Experimentally, AgGaSe2 (I-42d) has a C33 of 70.7 GPa (inelastic neutron scattering), a C44 of 21.2 GPa (inelastic neutron scattering) and a C66 of 24.7 GPa (inelastic neutron scattering).
Q: What does PBE+D3 give for chalcopyrite AGSe [I-42d]?
A: The elastic tensor component C33 is 64.6 GPa, the elastic tensor component C44 is 14.7 GPa and the elastic tensor component C66 is 26.1 GPa.

Task: estimate the vdW-DF2 result for C₂GeTi₃ [P6₃/mmc].
Answer: elastic tensor component C33 276 GPa, elastic tensor component C44 101 GPa and elastic tensor component C66 112 GPa

Q: What does optB86b-vdW give for NaCl-type ytterbium monosulfide?
A: The elastic tensor component C33 is 187 GPa, the elastic tensor component C44 is 39.1 GPa and the elastic tensor component C66 is 39.1 GPa.

When NdB6 (Pm-3m) is measured, the C44 is 59 GPa (single crystal, 200 K, ultrasonic).
Task: estimate the vdW-DF2 result for neodymium hexaboride [Pm-3m].
Answer: elastic tensor component C33 432 GPa, elastic tensor component C44 69.1 GPa and elastic tensor component C66 69.1 GPa